Computed values

r2SCAN meta-GGA run on Zr₆PtCd (space group Pm3̄, No. 200) finished: magnetic moment = 0.00 Bohr magnetons per atom
DFT (PBE) run on Tl₂BaSiS₄ (space group I4̄2m, No. 121) finished: magnetic moment = 0.00 Bohr magnetons per atom
r2SCAN meta-GGA run on Ti₂SnB (space group P6₃/mmc, No. 194) finished: E_f = -0.56 eV atom⁻¹
r2SCAN meta-GGA run on MgPd2Al2 (space group P-3m1) finished: shear modulus μ = 50 GPa, E = 130 GPa
r2SCAN0 run on Na₅Zr₂F₁₃ (space group C2/m, No. 12) finished: magnetic moment = 0.00 Bohr magnetons per atom
DFT (PBE) run on Hf₄WOsSb₂ (space group I4/mcm, No. 140), spin polarization neglected finished: mass density = 13.59 g/cc, cohesive energy of the solid = 6.30 eV atom⁻¹, electronic density of states at the Fermi level N(EF) = 0.90 per eV per atom
DFT (PBE) run on β-NbON finished: cell volume per atom = 10.9 Å³/atom [experiment: volume = 10.65 Å³/atom (diffraction)]
DFT (PBE) run on Pr3Mg3CuAg2 (space group P-62m) finished: mass density = 5.72 g/cc, electronic density of states at the Fermi level N(EF) = 1.10 per eV per atom
r2SCAN+rVV10 run on CsAu₃Tl₂P₂ (space group R3̄m, No. 166) finished: shear modulus μ = 3 GPa, E = 10 GPa
r2SCAN meta-GGA run on EuAu6Si3 (space group Cmmm) finished: maximum local magnetic moment = 6.76 μ_B, saturation magnetisation μ_0M_s = 0.00 T, absolute spin polarisation at the Fermi level = 0.0 %, ferromagnetic stabilization energy relative to the lowest competing magnetic order = -5 meV per magnetic atom
HSE06 hybrid DFT run on SmBi₂O₄I (space group P4/mmm, No. 123) (remark: 4f levels left out) finished: computed smallest direct band-gap energy Eg,dir = 2.66 eV
HSE06 hybrid DFT run on LaRhS3 (space group Pnma) finished: computed smallest direct band-gap energy Eg,dir = 1.24 eV, mass density = 5.81 g/cc
r2SCAN meta-GGA run on AgRuCl₆ (space group R3̄, No. 148) finished: maximum local magnetic moment = 1.64 μ_B, saturation magnetisation μ_0M_s = 0.00 T, ferromagnetic stabilization energy relative to the lowest competing magnetic order = -14 meV per magnetic atom
HSE06 hybrid DFT run on half-Heusler LiMgBi finished: computed smallest direct band-gap energy Eg,dir = 0.68 eV [experiment: band gap = 0.4 eV (antifluorite type)]
PBE force theorem run on Tl₂MnPdF₆ (space group P4/mmm, No. 123), transition: Néel finished: Curie–Weiss temperature from the magnetic force theorem = -252 K, spin-wave bandwidth (magnetic force theorem) = 400 meV, magnon velocity from the magnetic force theorem = 31.6 km/s
r2SCAN+rVV10 run on CsRb2Au3As2 (space group R-3m) finished: mass density = 7.26 g/cc, signed distance to the hull of all other phases (positive above) = -15 meV/atom, cohesive energy of the solid = 3.08 eV atom⁻¹